Calculated properties

Ag₂CdSiO₄ (space group I4̄) by hybrid DFT (HSE06) → calculated band gap E_g 1.2 eV
Sr3VN3 (space group Cmcm) by DD-PBE0 → calculated band gap E_g 1.6 eV
YTi2N3 (space group I4/mmm), +1% biaxial strain in the (001) plane by DFT (LDA) → calculated band gap E_g 0.0 eV
RbCaLuF₆ (space group P6̄) by WC → calculated band gap E_g 7.2 eV
InGaAl₄Se₆ (space group Cm), sheared by +3.38% between the [010] and [001] axes by r2SCAN+rVV10 → calculated band gap E_g 2.0 eV
SrCaMg₄Al₄N₈ (space group P1) by DD-RSH-CAM → calculated band gap E_g 3.9 eV
YNbIr₂Sb₂ (space group Pmn2₁) by hybrid DFT (HSE06) → calculated band gap E_g 1.3 eV
C₁₈H₁₂Br₄ (space group P1̄), under 2 GPa by HSE06+D3(BJ) → calculated band gap E_g 1.8 eV
MgPb₄S₅ (space group R3̄m) by hybrid DFT (HSE06) → calculated band gap E_g 0.8 eV
Al2Se3S2 (space group Cm), +2% uniaxial strain along [010], other dimensions held by optB88-vdW → calculated band gap E_g 1.8 eV
Fe₅WSi₄ (space group P4/mmm) by HSE12s → calculated band gap E_g 0.0 eV
Fe₃Co (space group Immm), ε_biax = +3% in the (010) plane by PBEsol+DMFT → calculated band gap E_g 0.0 eV
CClN (space group R3m) by HSE06+D3 → calculated band gap E_g 7.4 eV
Au₅NiSb (space group P4/mmm) by PBEsol+DMFT → calculated band gap E_g 0.0 eV
Rb₃K₂LiAs₂ (space group R3̄m) by hybrid DFT (HSE06) → calculated band gap E_g 1.1 eV
V₅S₄ (space group I4/m) by DFT (PBEsol) → calculated band gap E_g 0.0 eV
chromium diboride (space group R3̄m) by hybrid DFT (HSE06) → calculated band gap E_g 0.0 eV; vs expt.: CrB2 (P6/mmm): band gap = 0 eV (a metal, no gap)
HgI (space group I4/mmm) by evGW@r2SCAN → calculated band gap E_g 3.3 eV; vs expt.: band gap = 2.37 eV (at 300 K, by optical absorption, on a single crystal)
SnPtS4 (space group P3m1), -2% biaxial strain in the (0001) plane by GW (G₀W₀@PBEsol) → calculated band gap E_g 1.4 eV
InAl4N2As3 (space group I-4m2) by hybrid DFT (HSE06) → calculated band gap E_g 0.0 eV
HfTiAsSb (space group P6₃mc) by hybrid DFT (HSE06) → calculated band gap E_g 0.0 eV
titanium diselenide (space group P6₃mc), ε_biax = -2% in the (0001) plane by HSE06+D3(BJ) → calculated band gap E_g 0.0 eV; vs expt.: unstrained TiSe2 (1T, normal state (1x1x1), P-3m1): band gap = 0.08 eV (300 K, ARPES)
Hf₂Zr₂Al₃ (space group P6/mmm), ε_biax = -1% in the (0001) plane by hybrid DFT (HSE06) → calculated band gap E_g 0.0 eV
CdMg₃Se₄ (space group I4̄2m) by hybrid DFT (HSE06) → calculated band gap E_g 3.0 eV
Mg₂RuH₆ (space group Fm3̄m), -2% strain applied along the [111] axis by hybrid DFT (HSE06) → calculated band gap E_g 4.6 eV
Mn4SSe3 (space group Amm2) by PBEsol+DMFT (remark: not the ground state) → calculated band gap E_g 2.4 eV
In₈As₇Sb (space group P4̄m2), +3.6% biaxial strain in (001), no Poisson relaxation by r2SCAN+D3(BJ)-ATM → calculated band gap E_g 0.0 eV
Rb₂SrSn₂S₄ (space group C2/m) by r2SCAN+rVV10 → calculated band gap E_g 1.0 eV
Ge₂Si₁₁C (space group Imm2) by SCAN+rVV10 (remark: doubtful: the gap is so narrow that the bands may be crossed or inverted) → calculated band gap E_g 0.0 eV
Ba3SrZn3Cl14 (space group P31m) by HSE12s → calculated band gap E_g 5.7 eV
Cd₂Hg₃S₂Se₃ (space group Cm) by N12 → calculated band gap E_g 0.0 eV
NbAg₃ (space group P4/nmm), lattice parameters set to HfAg₃ values by DFT (r2SCAN) → calculated band gap E_g 0.0 eV